Calculated properties

Within r2SCAN, SrY$_2$Se$_3$ in P$\bar{3}$m1, no. 164 is found to have a volume of 25.9 Å³/atom.
LuScRu$_2$ in Fm$\bar{3}$m, no. 225 was studied in PBEsol, where its volume equals 16.8 Å³/atom.
coloradoite (HgTe) (non-spin-polarized) was studied in r²SCAN+rVV10, where its volume equals 34.8 Å³/atom. As measured, HgTe (F-43m) has a volume of 33.50 Å³/atom (diffraction).
SrCaZn$_2$ in Pmc2$_1$, no. 26 was studied in r2SCAN, where its volume equals 28.9 Å³/atom.
Ag$_8$InGa$_7$O$_{16}$ in P1, no. 1 was studied in r²SCANh, where its volume equals 13.8 Å³/atom.
Within r2SCAN, ErCuSi in P6$_3$/mmc, no. 194 is found to have a volume of 17.9 Å³/atom. Experiment gives ErCuSi (P63/mmc) a volume of 17.96 Å³/atom (diffraction).
Ti2V2C3 in R-3m was studied in r2SCAN, where its volume equals 10.5 Å³/atom.
Mn$_3$Au$_{11}$ in C2/m, no. 12 was studied in r2SCAN, where its volume equals 17.0 Å³/atom.
LiHf$_2$Al$_5$ in Pbam, no. 55 was studied in r2SCAN, where its volume equals 16.7 Å³/atom.
BaLu$_2$O$_4$ in Cmcm, no. 63 was studied in r2SCAN, where its volume equals 15.0 Å³/atom.
Within r2SCAN, ZrAuGa in P$\bar{6}$m2, no. 187 is found to have a volume of 18.5 Å³/atom.
Sc$_2$Ti$_3$Si$_4$ in Pnma, no. 62 was studied in r2SCAN, where its volume equals 16.5 Å³/atom.